Simulation summary

Compound  Symmetry  Case  Functional  Remark  Result  expt.
tetragonal Li₄CaN₂  I4₁/amd, No. 141  under biaxial strain of +2.4% in the (001) plane  SevenNet-l3i5 (machine-learned potential)  -  volume per atom 13.5 Å³/atom  -
hexagonal ZrSiC₂  P6₃mc, No. 186  -  PBEsol  -  effective mass of electrons 0.21 m_e  -
trigonal ScAlSb₂  P3m1, No. 156  -  LDA  -  stiffness matrix element C33 84.22 GPa; stiffness matrix element C44 3.83 GPa; Poisson's ratio (Voigt–Reuss–Hill average) 0.413; polycrystalline longitudinal sound velocity 3.842 km/s; S-wave velocity of the polycrystalline material 1.477 km/s; ΘD (elastic) 158.5 K  -
monoclinic Ti₃SiO₈  P2/m, No. 10  -  HSE03  -  theoretical lowest direct bandgap 2.753 eV  -
cubic double perovskite Sr2CdWO6  Fm-3m  at 2 GPa  r2SCAN  -  cell length a 8.215 Å; density 6.798 g/cm³; average nearest-neighbour interatomic distance 2.138 Å; avg. NN distance at the Cd site (6 neighbors) 2.199 Å  -
orthorhombic ordered Nb₀.₅Ta₀.₅Si₂  Pmma, No. 51  -  PBE  doubtful: it includes the strain energy of another functional's geometry  E_form -0.33 eV/atom  -
spinel magnesium gallium oxide  -  -  GFN1-xTB (tight binding)  -  ΔE relative to R3m 55.12 meV/atom  -
rhombohedral ordered Ga₀.₅Al₀.₅N  R-3m, No. 166  -  PBEsol  without LO-TO splitting  highest optical phonon frequency at Γ 683 1/cm  -
Fe2CoCu  Pmmm  -  MACE-MPA-0 (machine-learned potential)  -  B0 150 GPa  -
orthorhombic PrLaAl₂Si₂  Imm2, No. 44  -  PBE  -  total magnetic moment per atom 0.39 μ_B/atom  -
Al8Te4Se3S  P3m1  -2.4% biaxial strain in the (0001) plane  r2SCAN+D3(BJ)  -  hole effective mass (harmonic mean over directions) 0.328 m_e; E(ε) − E(0) 11.36 meV/atom; average in-plane stress (tensile positive) -2.838 GPa  -
monoclinic ordered PbZr₀.₅Hf₀.₅O₃  Cm, No. 8  fixed Pb₂ZrTiO₆ cell  HSE06  -  theoretical electronic band gap 3.76 eV  -
tetragonal ordered SnS₀.₅Te₀.₅  P4/mmm, No. 123  at a pressure of 2 GPa  r2SCAN  -  lowest ω_opt(Γ) (< 0 if imaginary) -121.2 1/cm  -
orthorhombic Na₄TiP₂O₉  Cmme, No. 67  -  PBEsol  -  longest P–X distance (X = first-shell neighbor) 1.577 Å  -
rhombohedral YCrO₃ (yttrium orthochromite)  R-3c, No. 167  under biaxial strain of -0.5% in the (0001) plane  r2SCAN  -  largest local magnetic moment (spin contribution) 2.754 μB  YCrO3 (Pnma): ordered moment = 2.45 μB (for Cr, at 12 K, by neutron diffraction, on a powder)
Bi₂SeTe₂  -  isolated sheet  PBE  -  E_form -0.27 eV/atom  -
Ru  Fm-3m  -  PBEsol  -  stiffness matrix element C44 266.5 GPa; Poisson's ratio (Voigt–Reuss–Hill average) 0.248; polycrystalline longitudinal sound velocity 6.961 km/s; S-wave velocity of the polycrystalline material 4.028 km/s; ΘD (elastic) 560.6 K  Ru (P63/mmc): Debye temperature = 600 K (0 K); Ru (hcp, P63/mmc): Poisson's ratio = 0.25 (298 K, annealed), longitudinal speed of sound = 6530 m/s (293 K), transverse speed of sound = 3740 m/s
double perovskite LiLa₂RuO₆  -  under biaxial strain of -0.75% in the (010) plane  PBE  -  total magnetic moment per atom 0.30 μ_B/atom  -
cubic Ta₄GeC₃  P-43m, No. 215  -  LDA  -  density 11.09 g/cm³; average nearest-neighbour interatomic distance 2.128 Å; cell length a 4.995 Å; avg. NN distance at the Ta site (4 neighbors) 2.182 Å  -
tetragonal Bi₂S₂Te  I4₁md, No. 109  -  r2SCAN+D3(BJ)  -  E_form -0.16 eV/atom  -
monoclinic CoNi₂Ag₃  Cm, No. 8  -  PBEsol  -  E_form 0.39 eV/atom  -
Si4GeSn3  Cm  -4.5% biaxial strain in the (001) plane  SCAN  -  theoretical electronic band gap 0.00 eV  -
monoclinic ordered Sc₀.₂₅In₀.₂₅Al₀.₅N  Pm, No. 6  -  MACE-MPA-0 (machine-learned potential)  without LO-TO splitting  highest optical phonon frequency at Γ 670 1/cm  -
Cs4RhCuC4  P-3m1  +1.5% biaxial strain in the (11-20) plane  PET-OMat-S (machine-learned potential)  -  volume per atom 29.8 Å³/atom  -
cubic Cs₂OsBr₆  Fm-3m, No. 225  -  HSEsol  -  largest local magnetic moment (spin contribution) 1.288 μB  -
CdSnZn2O4  Imm2  -  PBE+D3(BJ)  -  E_form -1.02 eV/atom  -
trigonal ordered Ta₁.₅Nb₁.₅C₂  P3m1, No. 156  -  MACE-MPA-0 (machine-learned potential)  -  lowest ω_opt(Γ) (< 0 if imaginary) -72.77 1/cm  -
Cs2VPbCl6  Fm-3m  on the lattice of Cs2VPbBr6  PBE  -  theoretical electronic band gap 0.72 eV  -
MoCo2B4  Immm  -  PBEsol  -  volume per atom 8.1 Å³/atom  volume = 8.34 Å³/atom (diffraction)
tetragonal ordered NbMoGe₀.₅Si₃.₅  P4mm, No. 99  -  r2SCAN  -  DOS near EF (about ±0.4 eV) 0.240 states/eV per atom  -
fcc titanium  -  -  GFN1-xTB (tight binding)  -  B0 153 GPa  Ti (hcp, P63/mmc): bulk modulus = 108 GPa
hexagonal MoAs (molybdenum monoarsenide)  P6₃/mmc, No. 194  -  WC  -  DOS near EF (about ±0.4 eV) 0.514 states/eV per atom  -